Calculated properties

r²SCAN run on YCuSi (space group P6_3/mmc) finished: volume per atom = 18.6 Å³/atom [experiment: volume = 18.49 Å³/atom (diffraction)]
PET-MAD-S 1.6 (machine-learned potential) run on In8N4P2SbAs (space group P1) finished: volume per atom = 21.5 Å³/atom
PET-OMAD-S (machine-learned potential) run on SnGePb3Si3 (space group Cm) finished: volume per atom = 29.2 Å³/atom
r²SCAN run on KLaSn2O6 (space group I-42m) finished: volume per atom = 13.3 Å³/atom
PET-MAD-S 1.6 (machine-learned potential) run on Pb4MgS5 (space group I4) finished: volume per atom = 25.2 Å³/atom
GGA-PBEsol run on RuCo2Ni (space group P-6m2) finished: volume per atom = 11.3 Å³/atom
PET-OMat-S (machine-learned potential) run on TaVPd2 (space group P4mm) finished: volume per atom = 15.5 Å³/atom
MS1 run on BaSrZn2O4 (space group Amm2) finished: volume per atom = 14.9 Å³/atom
PET-OMAD-S (machine-learned potential) run on Ti15In6BiAs2 (space group Fmmm) finished: volume per atom = 17.3 Å³/atom
PET-OMat-S (machine-learned potential) run on PbSn2ZnS4 (space group P1) finished: volume per atom = 26.3 Å³/atom
GGA-PBEsol run on MgCo3Al2 (space group P4/mmm) finished: volume per atom = 11.9 Å³/atom
r2SCAN+rVV10 run on Ca2PbBr6 (space group P-31m) finished: volume per atom = 33.4 Å³/atom
r²SCAN run on AuInSn (space group F-43m) finished: volume per atom = 24.5 Å³/atom
r²SCAN run on TiGa2 (space group I4_1/amd) finished: volume per atom = 15.4 Å³/atom
r²SCAN run on SrS2O (space group Aea2) finished: volume per atom = 23.2 Å³/atom
GGA-PBEsol run on CsGaBiH (space group P3m1) finished: volume per atom = 29.0 Å³/atom
r²SCAN run on Hf4Zr2C3O2 (space group C2) finished: volume per atom = 13.4 Å³/atom
HSE run on Pd4Ni4SnGe3 (space group Fmm2) finished: volume per atom = 14.0 Å³/atom
BEEF-vdW run on Ag2Zn2InGa (space group Pm) finished: volume per atom = 19.2 Å³/atom
r2SCAN+rVV10 run on Ru4Ir4Ni (space group I4/mmm) finished: volume per atom = 13.4 Å³/atom
EAM (force field) run on Pt3Ni2Al (space group Cmmm) finished: volume per atom = 13.4 Å³/atom
HSE run on NbAu2 (space group Cmmm) finished: volume per atom = 17.1 Å³/atom [experiment: NbAu2 (P6/mmm): volume = 16.89 Å³/atom (diffraction)]
BEEF-vdW run on NiAs-type ZrTe finished: volume per atom = 24.3 Å³/atom [experiment: volume = 22.75 Å³/atom (diffraction)]
PET-MAD-S 1.6 (machine-learned potential) run on Ti2SnN (space group R3m) finished: volume per atom = 14.4 Å³/atom